Within LDA, O3-sodium chromium oxide (space group R3̄m) (-3% uniaxial strain along [1-100]) (remark: not the ground state) is found to have a calculated band gap of 0.93 eV.
AgCrMo₃O₈ (space group Cm) was studied in PBE+U, where its net magnetic moment equals 0.69 μB per atom.
SnTi₂O₆ (space group C2) was studied in B3LYP+D3(BJ)-ATM, where its calculated band gap equals 5.58 eV.
Within GGA-PBEsol, GeAs2S2Te2 (space group I-4m2) (on the lattice of GeSb2S2Te2) (remark: doubtful) is found to have a density of states within about 0.2 eV of the Fermi level of 0.356 states/eV per atom.
Within r2SCAN+rVV10, HfNiSi₄ (space group Amm2) (at 4 GPa) is found to have a volume of 13.8 Å³ per atom.
Mg (elemental magnesium) (space group C2/m) was studied in GGA-PBEsol, where its shear modulus (Hill average) equals 20.36 GPa, its Young's modulus (Hill average) equals 51.75 GPa, its energy relative to the P63/mmc structure equals -7.14 meV/atom, its Poisson's ratio (Hill average) equals 0.271, its longitudinal speed of sound in a polycrystal equals 6.017 km/s and its transverse speed of sound in a polycrystal equals 3.372 km/s. In experiments on Mg (P63/mmc), the shear modulus is 17 GPa (approximate engineering value), the Young's modulus is 45 GPa (soft), the Poisson's ratio is 0.29 (>99% pure) and the transverse speed of sound is 3 km/s. In experiments on Mg (phase not stated), the longitudinal speed of sound is 5.77 km/s (bulk (plate) velocity).
SiO2 (space group Fd-3m) (-1% biaxial strain in the (110) plane) was studied in PW91, where its energy relative to the unstrained cell equals 2.593 meV/atom and its mean in-plane stress, positive in tension equals -2.366 GPa.
Within PBE+D3(BJ), WSeS (tungsten sulfide selenide) (space group P6̄m2) is found to have a calculated smallest direct gap of 1.526 eV. In the lab, WSeS (alloy, P63/mmc) shows an optical gap of 1.77 eV (1 layer, micro-photoluminescence peak).